MnGe6Se8 in R-3 by HSE06 => calculated E_g^dir 0.10 eV
Cs2Zn3NpF12 in R-3m by HSE06 => calculated E_g^dir 4.10 eV
MgScCrS4 in Imma by HSE06 => calculated E_g^dir 2.67 eV
MgCuP in P4/nmm by HSE06 => calculated E_g^dir 1.22 eV, calculated band gap including spin-orbit coupling 0.66 eV
TlPbAlF6 in Imma by r²SCAN => calculated E_g^dir 4.70 eV, calculated band gap including spin-orbit coupling 4.34 eV
Bi4V2O11 in C2 by HSE06 => calculated E_g^dir 2.74 eV, calculated band gap including spin-orbit coupling 2.73 eV, calculated smallest direct gap including spin–orbit coupling (SOC) 2.78 eV
Li2UO4 in Pnma by HSE06 => calculated E_g^dir 4.04 eV, calculated band gap including spin-orbit coupling 3.54 eV, calculated smallest direct gap including spin–orbit coupling (SOC) 3.54 eV
KC4O2F2 in P2/c by HSE06 => calculated E_g^dir 5.29 eV, calculated band gap including spin-orbit coupling 5.28 eV
LiTlRuBr6 in P312 by r2SCAN+rVV10 => calculated E_g^dir 0.45 eV, calculated band gap including spin-orbit coupling 0.32 eV
C16H16CaO5S in Cmc21 by HSE06 => calculated E_g^dir 5.01 eV, calculated band gap including spin-orbit coupling 4.96 eV
Fr2AgNiF6 in I4/mmm by HSE06 => calculated E_g^dir 1.89 eV, calculated band gap including spin-orbit coupling 1.76 eV
LiNiO2 in P21/c by r2SCAN+U => calculated E_g^dir 1.09 eV [measured: LiNiO2 (R-3m): band gap 0.4 eV (powder)]
AgZr2(PO4)3 in R-3c by HSE06 => calculated E_g^dir 5.81 eV, calculated band gap including spin-orbit coupling 5.74 eV
VC10N2H8F3 in I222 by HSE06 => calculated E_g^dir 2.82 eV
SrBiMnSbO6 in Pc by HSE06 => calculated E_g^dir 3.74 eV, calculated band gap including spin-orbit coupling 3.23 eV
Cs2NbTe3 in Cmcm by HSE06 => calculated E_g^dir 1.55 eV